DFT results

Within DFT (PBE), a sheet of PbSnO2 (+1% biaxial strain in its plane) is found to have a lowest zone-centre optic mode frequency (negative when imaginary) of 88.08 1/cm. tetragonal Nb1 O6 Sr2 Ti1 [P4/mmm, tetragonal] ([110], [001] shear strain component = +3%) was studied in r2SCAN meta-GGA, where its calculated band-gap energy equals 0.00 eV. monoclinic Ge4 Ni1 Pd3 [Pm, monoclinic] (ε_biax = +2.4% in the (001) plane) was studied in DFT (PBE), where its D(E) averaged from about 0.2 eV below to about 0.2 eV above E_F equals 0.273 states/eV per atom, its E_strain equals 8.554 meV atom⁻¹ and its average in-plane stress (σ_xx + σ_yy)/2 (tensile > 0) equals 3.460 GPa. zincblende indium(III) phosphide (ε_biax = -1.5% in the (001) plane) was studied in DFT (PBEsol) (remark: without LO-TO splitting), where its ω_max(Γ) equals 307 1/cm. In experiments on unstrained InP (zinc blende, F-43m), the highest zone-centre phonon is 302 cm⁻¹ (confocal micro-Raman). orthorhombic Mo1 S9 W2 [Cmmm, orthorhombic] was studied in PET-MAD-S 1.6 (machine-learned potential), where its bulk modulus equals 79 GPa. orthorhombic Cu2 O3 Si1 [Cmc2_1, orthorhombic] was studied in DFT (PBE), where its volume per atom equals 12.6 Å^3/atom. Within DFT (PBE), hexagonal Ni3 Sn2 Tb1 [P-62m, hexagonal] (remark: 4f levels left out) is found to have a calculated band gap on the k-point mesh, which may exceed the true gap (0 if below 0.1 eV) of 0.00 eV. Within DFT (PBE), orthorhombic ordered In0.75Al0.25As [Pmm2, orthorhombic] is found to have a volume per atom of 28.0 Å^3/atom. ScTaMnCo [P4mm] was studied in PET-OMat-S (machine-learned potential) (remark: without LO-TO splitting), where its ω_max(Γ) equals 281 1/cm. Within GLLB-SC, orthorhombic ordered In0.75Ga0.25P [Amm2, orthorhombic] (ε_biax = +1.5% in the (001) plane) is found to have a directional harmonic mean hole mass ⟨1/m_h*⟩⁻¹ of 0.221 m₀. Within DFT (PBEsol), tetragonal Fe1 Nb1 O6 Pb2 [P4/mmm, tetragonal] (+1.6% [001] uniaxial strain, lateral dimensions fixed) is found to have a magnetic moment of 0.38 μ_B/atom. monoclinic Na1 Sb2 Se4 Tl1 [C2/m, monoclinic] (ε_[001] = +1%, uniaxial) was studied in DFT (PBEsol), where its maximum first-shell Na–neighbour separation r_max equals 3.042 Å and its average lateral strain equals -0.338 %. Within DFT (PBE), bcc indium (ε_[111] = -1%, uniaxial) is found to have a D(E) averaged from about 0.2 eV below to about 0.2 eV above E_F of 0.472 states/eV per atom, a mean carrier speed at the Fermi energy of 14.53 10⁵ m/s, an E_strain of 0.367 meV atom⁻¹ and a stress along the uniaxial loading direction (positive for tension) of -0.256 GPa. monoclinic Al1 Cu1 O6 Si2 [C2/c, monoclinic] was studied in DFT (PBEsol), where its electron band mass equals 0.66 m₀. Within DFT (PBEsol), rutile-type zirconium dioxide is found to have a static dielectric constant κ of 35.5. In experiments on ZrO2 (phase not stated), the static permittivity is 25 (gate dielectric). tetragonal Cu1 O4 Y2 [I4/mmm, tetragonal] (pressure: 8 GPa) was studied in DFT (PBEsol), where its lattice parameter a equals 3.780 Å, its lattice parameter c equals 11.30 Å, its calculated density equals 6.284 g/cc, its ⟨d_NN⟩ equals 2.067 Å, its shortest Cu–neighbor distance in the first coordination shell equals 1.890 Å and its maximum first-shell Cu–neighbour separation r_max equals 1.890 Å. When Cu1 O4 Y2 (I4/mmm) at ambient pressure is measured, a = 3.86, c = 11.72 Å (powder, X-ray diffraction).